Computed values

HLE16 gives Ca₃Sc₄O₉ (R3, #146) (remark: doubtful) a hole mass (harmonic mean over directions) of 1.856 m_e.

PET-OMat-S (machine-learned potential) predicts that FeCoB2 (Amm2) has a volume of 7.9 Å³ per atom.

r²SCAN+D3(BJ) predicts that C8H6BrN3O2 (P-1) (at 2 GPa) has a lattice constant a of 4.461 Å, a lattice constant b of 9.319 Å, a lattice constant c of 9.343 Å, a density of 2.212 g/cm³, a mean distance to the nearest neighbour of 1.215 Å and a shortest distance from N to its first shell of neighbours of 1.046 Å.

mBJ predicts that SrMg₂O₃ (Immm, #71) has an electron effective mass of 0.54 electron masses.

DFT-r2SCAN gives Ni3Al5 (C2/m) a formation energy of -0.44 eV per atom.

DFT-HSE06 predicts that Ca2LaYMg4Si4 (C2/m) has a density of states within about 0.4 eV of the Fermi level of 0.285 states/eV per atom.

optB88-vdW gives K₂VCl₃F (Immm, #71) (no spin) a volume of 22.0 Å³ per atom.

DFT-r2SCAN gives ilmenite-type zinc metagermanate (R3̄, #148) an onset of strong absorption (10 per μm) of 4.679 eV, a reflectance at 589 nm of 11.26 %, a refractive index at 589 nm of 2.010, an extinction coefficient at 589 nm of 0.000, a refractive index at 193 nm of 2.296 and an extinction coefficient at 193 nm of 0.348.

DFT (LDA) gives Li₂BrI (P4/mmm, #123) a shear modulus (Hill average) of 18.56 GPa, a Young's modulus (Hill average) of 45.80 GPa, an elastic constant C11 of 54.17 GPa, an elastic constant C12 of 15.62 GPa and an elastic constant C13 of 15.74 GPa.

DFT-PBEsol predicts that Ni₂P₂O₇ (nickel(II) pyrophosphate) (C2/m, #12) has a magnetic moment of 0.36 μB per atom.

DFT-PBEsol gives Li2Tl2SiS6 (Cc) a formation energy of -0.68 eV per atom.

DFT-PBEsol predicts that Li₂CsICl₂ (I4̄2m, #121) has an elastic constant C33 of 15.67 GPa, an elastic constant C44 of 6.69 GPa, a Poisson's ratio (Hill average) of 0.405, a longitudinal speed of sound in a polycrystal of 2.417 km/s, a transverse speed of sound in a polycrystal of 0.968 km/s and an elastic Debye temperature of 107.0 K.

DFT-PBEsol gives BaCo₃Cu₂ (P6/mmm, #191) (remark: without LO-TO splitting) a highest zone-center phonon of 268 cm⁻¹.

DFT-r2SCAN predicts that Mn4Pt2LiCu (C222) has a volume of 13.9 Å³ per atom.

DFT-HSE06 predicts that La₄VP₂Se (P2/m, #10) (remark: not the ground state) has a volume of 28.7 Å³ per atom.

DD-r²SCANH gives C₂₀H₈S₂ (P2₁/c, #14) (at 3 GPa) a theoretical smallest direct gap of 2.957 eV.

DFT-PBEsol predicts that Mg₄ZrAg₅ (P4/mmm, #123) has a volume of 17.9 Å³ per atom.

PET-OMat-S (machine-learned potential) predicts that SrNiPb₃ (I4mm, #107) has a volume of 28.1 Å³ per atom.

rVV10 predicts that C₄H₈N₁₀S₈ (P1̄, #2) has a lowest optical phonon at the zone centre (negative if imaginary) of 32.93 cm⁻¹.

DFT-PBEsol gives TiCo7 (P-6m2) (remark: doubtful) a lattice constant a of 4.976 Å, a lattice constant c of 4.016 Å, a density of 8.876 g/cm³, a mean distance to the nearest neighbour of 2.441 Å, a shortest distance from Co to its first shell of neighbours of 2.401 Å and a longest distance from Co to its first shell of neighbours of 2.575 Å.

HSE12 predicts that TlSe-type InGaTe2 (I4/mcm) has a theoretical band gap of 0.35 eV.

DFT-r2SCAN gives V₄Mo₃Ru (P4/mmm, #123) a formation energy of -0.22 eV per atom.

SCAN+rVV10 gives Mo2VSi2 (P4/mbm) a formation energy of -0.34 eV per atom.

M06-2X predicts that CuAlS2 (P63/mmc) has a theoretical band gap of 4.79 eV. Experiment gives CuAlS2 (I-42d) a band gap of 3.45 eV.

DFT-PBEsol gives TiNbMo₃Al₃ (Pmm2, #25) (+3% shear strain between [100] and [001]) a density of states within about 0.2 eV of the Fermi level of 0.669 states/eV per atom, an energy relative to the unstrained cell of 5.652 meV/atom and a shear stress of 3.879 GPa.

DFT-r2SCAN predicts that TiSi (Cmmm) (+1.5% uniaxial strain along [001], other dimensions held) has a lowest optical phonon at the zone centre (negative if imaginary) of 139.0 cm⁻¹.

DFT-r2SCAN gives Ga4B3As7 (R3m) (-2% biaxial strain in the (0001) plane) an energy relative to the unstrained cell of 9.959 meV/atom and a mean in-plane stress, positive in tension of -4.373 GPa.

PET-OMat-S+D3(BJ) (machine-learned potential) gives beta-acetonitrile (C2H3N) (Cmc21) (at 3 GPa) a volume of 8.2 Å³ per atom. In experiments on C2H3N (Cmc21) at ambient pressure, the volume is 10.74 Å³/atom (206 K, diffraction).

PBEsol+DMFT predicts that Ti₄FeCo₃ (I4/mmm, #139) (I4/mmm order with 42% unlike pairs) has a largest lasting moment of a d shell in the paramagnet of 0.446 μB, a largest instantaneous moment of a d shell of 1.692 μB and a mass enhancement of the quasiparticles of 1.561.

TASK gives MnPd₃Zn₄ (P4/mmm, #123) a magnetic moment of 0.48 μB per atom.

DFT-r2SCAN gives Mn4Co5 (I4/mmm) (+2.4% uniaxial strain along [100]) a lattice constant c of 2.853 Å, a density of 7.747 g/cm³, a mean distance to the nearest neighbour of 2.439 Å, a shortest distance from Co to its first shell of neighbours of 2.429 Å, a longest distance from Co to its first shell of neighbours of 2.576 Å and a mean transverse strain of -0.796 %.

DFT (LDA) gives FePd₄In₅ (P4/mmm, #123) a magnetic moment of 0.17 μB per atom.